With SevenNet-l3i5 (machine-learned potential), we obtain for MgGeSb2 [I-42d] an energy of formation of -0.05 eV per atom.

With hybrid DFT (HSE06), we obtain for Ga2La [P6/mmm] (remark: doubtful: it includes the strain energy of another functional's geometry) an energy of formation of -0.82 eV per atom. Experiment gives it a formation enthalpy of -208 kJ/mol (give or take 0.025, by direct synthesis calorimetry).

Calculations on TiAg2In [F-43m] with PET-OMAD-S (machine-learned potential) yield an energy of formation of -0.02 eV per atom.

Calculations on CoW3 [Pm-3n] with DFT (LDA) (remark: doubtful: it includes the strain energy of another functional's geometry) yield an energy of formation of 0.13 eV per atom.

With DFT (PBEsol), we obtain for O6SbSr2Y [C2/m] an energy of formation of -2.81 eV per atom.

With BEEF-vdW, we obtain for NbO6ScSr2 [C2/m] an energy of formation of -3.23 eV per atom.

With PET-OMAD-S (machine-learned potential), we obtain for InScSe2 [R-3m] an energy of formation of -1.19 eV per atom.

Calculations on PdScZn [Cmcm] with hybrid DFT (HSE06) (remark: doubtful: it includes the strain energy of another functional's geometry) yield an energy of formation of -0.83 eV per atom.